compound  symmetry  case  theory  remark  result  experiment
Zn2GaO6N  Cm  -  r²SCAN+rVV10  -  magnetic moment per atom 0.0 Bohr magnetons per atom  -
TaCuBa2Te5  Cmcm  -  r2SCAN  -  calculated Eg 0.5 eV  -
HfPdO4  Pca21  -  r2SCAN  -  magnetic moment per atom 0.0 Bohr magnetons per atom  -
SiO2  Ia-3d  -  r²SCAN0  -  calculated direct gap Eg^dir 8.71 eV; theoretical density 1.96 g/cm^3; ΔE vs. competing phases 19 meV per atom  SiO2 (P42/mnm): optical gap = 8.75 eV (single crystal, 290 K, optical absorption threshold); SiO2 (α): density = 2.6 g/cm³
Nb4Ge3  P63/mcm  -  r2SCAN  -  average volume per atom 17 Å³/atom  -
Sn5Fe3La2  C2/m  -  r2SCAN  -  ΔHf -0.3 eV per atom  -
B2As  C2/m  -  derived from diffusion Monte Carlo on cohesion (with LDA's fixed nodes) and from the RPA on formation and cohesion (on r²SCAN's orbitals)  -  cohesive-energy deficit in the random-phase approximation (RPA) 0.33 eV per atom  -
CdCuO2  C2/m  start: HSE06  spin-polarised G0W0@HSE06 (with r²SCAN+U's spin-orbit coupling added)  -  G0W0(HSE06) quasiparticle gap including SOC 2.30 eV; energy separation between spin-up and spin-down conduction band minima from one-shot GW on HSE06 with spin-orbit interaction 0.00 eV; onset of unoccupied d states measured from EC (G0W0+SOC, HSE06 starting point) 1.24 eV  -
MnHgCu3SbO6  C2  start: r²SCAN+U  G0W0@r²SCAN+U with spin-orbit coupling  -  energy separation between spin-up and spin-down CBMs from one-shot GW on r2SCAN+U with spin-orbit interaction 0.00 eV  -
ZrPtY2O6  C2/m  -  r2SCAN  -  theoretical density 6.89 g/cm^3; ΔE vs. competing phases 76 meV per atom; atomisation energy per atom 6.80 eV per atom  -
Ni2FeSbO6  R3  (0001) surface  r2SCAN  may be polar  surface energy per unit area 1.1 J/m^2  -
SrHgSn  P63mc  (0001) surface  r²SCAN+rVV10  -  surface energy per unit area 0.8 J/m^2  -
WIrAg2O6  P-1  -  r2SCAN  -  average volume per atom 14 Å³/atom  -
Zr3DyN2  R-3m  -  r2SCAN  4f moments left out  magnetic moment per atom 0.0 Bohr magnetons per atom  -
Cs4WS5  P21/m  -  DD-RSH-CAM with spin-orbit coupling  -  calculated Eg^dir − Eg (DD-RSH-CAM) 0.00 eV  -
TiGa2MgO6  P-1  -  r2SCAN  -  calculated Eg 3.4 eV  -
TcW4  I4/m  (431) surface plane  r2SCAN  -  surface energy per unit area 3.5 J/m^2  -
NbNaO3  P-1  -  r2SCAN  -  bulk modulus B 27 GPa  NbNaO3 (Pbcm): bulk modulus = 157.5 GPa (298 K)
TiFe2O5  Cmc21  -  r²SCAN+U  -  shear modulus 17 GPa; Young's modulus (Y) 48 GPa  -
RhCo2Fe3  P4/mmm  -  r²SCAN+rVV10  -  theoretical density 8.97 g/cm^3; ΔE vs. competing phases 11 meV per atom; atomisation energy per atom 5.30 eV per atom; N(EF) 0.49 per eV per atom  -
ordered MgTe0.8S0.2  I-4  element: Mg, temperature: 1000, vacancies: 2  PET-MAD, by classical dynamics  -  log₁₀ D*(Mg) (value or upper bound, 1000 K, 2% Mg vacancies, uMLIP MD) -7.30 cm²/s; base-10 logarithm of the magnesium ion conductivity (or its upper limit) at 1000 K with 2% vacancies on the magnesium sublattice from molecular dynamics using a universal machine-learning potential -2.36 S/cm; activation energy for Mg diffusion with 2% Mg vacancies from MD with a universal potential 0.90 eV  -
Zn4SiN4  Pnma  -  r2SCAN  -  ΔHf -0.4 eV per atom  -
AuPaTh2As2  P-3m1  no spin  r²SCAN+rVV10  -  theoretical density 10.96 g/cm^3; atomisation energy per atom 5.98 eV per atom; N(EF) 0.856 per eV per atom  -
TiC6  R-3m  -  r2SCAN  -  calculated Eg 0.0 eV  -